Simulation summary

MnPd2Ge (space group Cmcm) by MACE-MPA-0 (machine-learned potential) -> V/N 15.3 Å³/atom
VMo2 (space group P-3m1) by DFT (r2SCAN) -> N(E) within ~0.4 eV of E_F 0.594 states/eV per atom
SrCaPd2Ga (space group C2), (1,1) superlattice by GAM -> N(E) within ~0.4 eV of E_F 0.497 states/eV per atom
Co4Fe (space group R-3m) by hybrid DFT (HSE06) -> N(E) within ~0.4 eV of E_F 0.452 states/eV per atom, spin polarization P close to the Fermi level -56.72 %, maximum local spin moment 3.082 μB
Pd2NiPtSi2 (space group Pmm2), (3,3) superlattice by hybrid DFT (HSE06) -> formation energy -0.79 eV/atom
delafossite CuScO2 (space group R-3m) by DFT (PBEsol) -> median of the energy distribution of optical transitions 5.229 eV
Sr3MgSe2S2 (space group P4mm), 4 + 4 superlattice by DFT-LDA -> computed electronic band gap 1.86 eV
MnGaB (space group C2/m) by PET-OMat-S (machine-learned potential) -> formation energy -0.16 eV/atom
CoInSn (space group P4/mbm), (1,1) superlattice by DFT (PBEsol) -> computed electronic band gap 0.00 eV
Ti2Ta2Ru2Co3Ni3 (space group R3m), 1 + 1 superlattice by DFT (PBEsol) -> N(E) within ~0.4 eV of E_F 1.322 states/eV per atom
LaLuO3 (space group P2/m), (1,1) superlattice by DFT (r2SCAN) -> formation energy -3.68 eV/atom
Ti6NiPt (space group F4132), (2,2) superlattice by DFT (r2SCAN) -> formation energy -0.43 eV/atom
γ-TiAl by PET-OMat-S (machine-learned potential) -> V/N 16.2 Å³/atom
TiMnCo4Sn2 (space group P4/nmm), 2 + 2 superlattice by DFT (r2SCAN) -> formation energy -0.27 eV/atom
CaPb2Se3 (space group Immm) by hybrid DFT (HSE06) -> computed electronic band gap 1.65 eV
D03 Fe3Ga (space group Fm-3m) by TASK -> net magnetic moment μ 1.95 μ_B/atom
La2Au8InAg (space group P-4m2), 2 + 2 superlattice by mTASK -> N(E) within ~0.4 eV of E_F 0.379 states/eV per atom
bcc Ta by hybrid DFT (HSE06) -> V/N 18.0 Å³/atom; vs expt.: volume = 18.01 Å³/atom (diffraction)
Nb3In (space group Pm-3n) by LAK -> N(E) within ~0.4 eV of E_F 1.291 states/eV per atom
LaZrCo2Ge2 (space group P-3m1) by DFT (PBEsol) -> formation energy -0.70 eV/atom
A15 Nb3Al (space group Pm-3n) by OFR2 -> formation energy -0.21 eV/atom; vs expt.: formation enthalpy = -77 kJ/mol (powder, 298 K, Knudsen effusion vapour pressure)
BaSrFe2Co2P4 (space group C222), (2,2) superlattice by hybrid DFT (HSE06) -> V/N 16.7 Å³/atom
HfZrB (space group P2/m), (1,1) superlattice by DFT (PBEsol) -> computed electronic band gap 0.00 eV
CrRuFeGa (space group F-43m) by N12 -> formation energy -0.17 eV/atom